DFT results

cubic Sc₂CrH₆ (Fm-3m, No. 225)
functional: Hartree-Fock
calculated widest gap near the Fermi level: 8.135 eV
calculated gap between filled and empty levels: 8.135 eV

monoclinic Mg₂C₃ (C2/m, No. 12), point defect Zn_Mg, site fraction 1/24
functional: AM05
calculated widest gap near the Fermi level: 1.542 eV
calculated gap between filled and empty levels: 1.542 eV

sphalerite (ZnS)
functional: BEEF-vdW
calculated widest gap near the Fermi level: 2.077 eV
calculated gap between filled and empty levels: 2.077 eV
lab value: band gap 3.8 eV (cubic, single crystal)

tetragonal AgAlSiS₄ (I-4, No. 82), point defect Ga_Al, site fraction 1/5
functional: HSE06
calculated widest gap near the Fermi level: 3.907 eV
calculated gap between filled and empty levels: 3.907 eV

ReSeTe, sheet
functional: r2SCAN
calculated widest gap near the Fermi level: 1.222 eV
calculated gap between filled and empty levels: 1.222 eV

monoclinic Ag₂Ga₂STe₃ (C2, No. 5), point defect P_Te (site 1 of 2), site fraction 1/12
functional: HSE06
calculated widest gap near the Fermi level: 0.828 eV
calculated gap between filled and empty levels: 0.418 eV
net spin moment of the cell: 1 μB
largest spin moment on one atom: 0.308 μB

orthorhombic InCdBr₃ (Pnma, No. 62)
functional: HSE06
calculated widest gap near the Fermi level: 3.051 eV
calculated gap between filled and empty levels: 3.051 eV

rhombohedral PbGe₂Br₆ (R-3m, No. 166), point defect V_Br× (site 1 of 3), calculated in a cell of 36 atoms
functional: r2SCANh
remark: doubtful: the cells may differ in a second way, such as a distortion that only some of them made, so their differences needn't come from the stated change
calculated widest gap near the Fermi level: 0.792 eV

Sr2Bi2O7 (Imma), Sb substituting for Bi (site 1 of 2), 1 in 8
functional: RS-DDH
calculated widest gap near the Fermi level: 2.252 eV
calculated gap between filled and empty levels: 2.252 eV

hexagonal delafossite ScCuO₂, point defect Y_Sc, site fraction 1/8
functional: M05
calculated widest gap near the Fermi level: 4.645 eV
calculated gap between filled and empty levels: 4.645 eV
lab value: undoped ScCuO2 (phase not stated): optical gap 3.3 eV

orthorhombic Ta₂O₅ (Pmmn, No. 59)
functional: PBE0
calculated widest gap near the Fermi level: 4.570 eV
calculated gap between filled and empty levels: 4.570 eV
lab value: Ta2O5 (phase not stated): band gap 3.9 eV

antiperovskite Ca3SnO (Pm-3m), Bi substituting for Sn, 25% Bi
functional: HSE06
calculated widest gap near the Fermi level: 0.489 eV
calculated gap between filled and empty levels: 0.000 eV

tetragonal Mg₂CdHgTe₄ (I-4, No. 82)
functional: HISS
calculated widest gap near the Fermi level: 2.220 eV
calculated gap between filled and empty levels: 2.220 eV

monoclinic CaAlSiN₃ (P2₁, No. 4), point defect V_Si×, calculated in a cell of 36 atoms
functional: HSE06
calculated widest gap near the Fermi level: 2.105 eV
calculated gap between filled and empty levels: 1.353 eV
net spin moment of the cell: 4 μB
largest spin moment on one atom: 0.657 μB
lab value: undoped CaAlSiN3 (orthorhombic, Cmc21): band gap 4.91 eV

orthorhombic Ba₂Sc₂O₅ (Pbam, No. 55)
functional: r2SCANh
calculated widest gap near the Fermi level: 3.909 eV
calculated gap between filled and empty levels: 3.909 eV

ZrS2I2 (P-1)
functional: r2SCAN+D3(BJ)
calculated widest gap near the Fermi level: 1.471 eV
calculated gap between filled and empty levels: 1.471 eV

BaAlBO3F2 (P-62c), Sn substituting for Al, 1 in 6
functional: mBEEF
calculated widest gap near the Fermi level: 3.577 eV
calculated gap between filled and empty levels: 0.674 eV
lab value: undoped BaAlBO3F2 (P-62c): optical gap 7.52 eV (UV absorption edge)

trigonal HfSn₂S₆ (P-3m1, No. 164)
functional: r2SCAN+D3(BJ)
calculated widest gap near the Fermi level: 1.501 eV
calculated gap between filled and empty levels: 1.501 eV

MgAl2GeN4 (Pm), neutral Ge interstitial, 32-atom cell
functional: LDA
calculated widest gap near the Fermi level: 1.270 eV
calculated gap between filled and empty levels: 1.270 eV

orthorhombic ordered WSe₁.₅Te₀.₅ (Pmm2, No. 25), substitutional vanadium impurity at the tungsten site (site 1 of 4), site fraction 1/8
functional: rVV10
calculated widest gap near the Fermi level: 0.696 eV
calculated gap between filled and empty levels: 0.000 eV

cubic Cs₂RbGaF₆ (Fm-3m, No. 225)
functional: HSE06
calculated widest gap near the Fermi level: 8.501 eV
calculated gap between filled and empty levels: 8.501 eV

rhabdophane-type LaPO₄, point defect Oᵢ×, calculated in a cell of 36 atoms
functional: HSE06
calculated widest gap near the Fermi level: 6.769 eV
calculated gap between filled and empty levels: 6.769 eV
lab value: undoped LaPO4 (P21/c): band gap 8.7 eV

orthorhombic SrYCuSeTe₂ (Cmcm, No. 63)
functional: HSE06
calculated widest gap near the Fermi level: 1.351 eV
calculated gap between filled and empty levels: 1.351 eV

orthorhombic NiSeO₄ (Cmcm, No. 63), point defect Te_Se, site fraction 1/6
functional: SCAN+rVV10
calculated widest gap near the Fermi level: 1.858 eV
calculated gap between filled and empty levels: 1.858 eV